{"formula": "MgZnO2", "case": "(11-20) thin film, about 8 Å thick ({110} on the underlying cubic axes)", "xc": "GGA-PBE", "electron affinity [eV]": 3.7}
{"formula": "Al4TeSeS2", "sg": "P3m1", "case": "S_Te× defect, 72-atom cell", "xc": "r2SCAN+D3(BJ)", "average outward breathing displacement of the defect's nearest neighbours [Å]": -0.095, "greatest distance moved by any host atom [Å]": 0.117}
{"formula": "Ge2N2O", "sg": "Cmc21", "measured": "volume = 13.68 Å³/atom (diffraction)", "xc": "GGA-PBE", "cell volume per atom [Å³/atom]": 14}
{"formula": "tetragonal scheelite BiVO4", "sg": "I41/a", "case": "Hf substituting for Bi, 1 in 4", "xc": "r²SCAN", "theoretical maximum bandgap in the neighbourhood of the Fermi energy [eV]": 1.655, "theoretical HOMO-LUMO energy gap ΔE_HL [eV]": 0.255}
{"formula": "CdInAlO4", "sg": "R3m", "case": "Hg_In defect, under +1.5% of biaxial strain in the (0001) plane (on the ordered crystal's own axes), 1 in 4", "xc": "GGA-PBEsol", "cell parameter a [Å]": 3.370, "lattice parameter c [Å]": 26.83, "⟨d_NN⟩ (dopant site, 6-fold coordination) [Å]": 2.305, "ΔV/V (per-atom volumes) [%]": 0.696}
{"formula": "CoFe", "case": "(110) thin film, about 8 Å thick, with Al for the outermost Fe", "xc": "GGA-PBE", "density of electronic states g(E) within roughly 0.2 eV on either side of the Fermi level [states/eV per atom]": 0.552, "spin polarization P close to the Fermi level [%]": -15.85, "largest on-site spin moment [Bohr magnetons]": 2.713}
{"formula": "rutile MgF2", "sg": "P42/mnm", "case": "(110) surface, 16.4 Å film", "xc": "PBE0", "ionization energy [eV]": 10.9}
{"formula": "ZrTiCu2(110) surface", "sg": "P4/mmm", "case": "8.9 Å film", "xc": "GGA-PBE", "mean nearest-neighbor separation [Å]": 2.579, "film thickness t from the outermost nuclear positions [Å]": 6.951, "smallest interatomic separation [Å]": 2.503}
{"formula": "HfCoNiSi2(100) surface", "sg": "I-4m2", "case": "3.7 Å film", "xc": "PET-OMat-S (machine-learned potential)", "surface energy [J m-2]": 2.1}
{"formula": "PtPdNi2", "sg": "Pmmm", "case": "neutral H interstitial, 32-atom cell", "xc": "GGA-PBE", "greatest distance moved by any host atom [Å]": 0.059}
{"formula": "KSbS2", "sg": "C2/c", "xc": "r²SCAN", "formation energy from the elements [eV atom⁻¹]": -0.9}
{"formula": "orthorhombic PdSi", "measured": "volume = 14.65 Å³/atom (diffraction)", "xc": "GGA-PBEsol", "cell volume per atom [Å³/atom]": 15}
{"formula": "3R-MoSe2", "sg": "R3m", "xc": "PET-MAD-S 1.6+D3(BJ) (machine-learned potential)", "cell volume per atom [Å³/atom]": 21}
{"formula": "WMo6", "sg": "C2/m", "case": "(001) surface, 5.2 Å film", "xc": "GGA-PBE", "density of electronic states g(E) within roughly 0.2 eV on either side of the Fermi level [states/eV per atom]": 1.250}
{"formula": "MgPbCSe", "sg": "R3m", "xc": "PET-OMat-S (machine-learned potential)", "formation energy from the elements [eV atom⁻¹]": 0.6}
{"formula": "NiAl", "case": "(110) film, about 8 Å thick, with Ti for the outermost Al", "xc": "GGA-PBEsol", "theoretical energy gap [eV]": 0.0}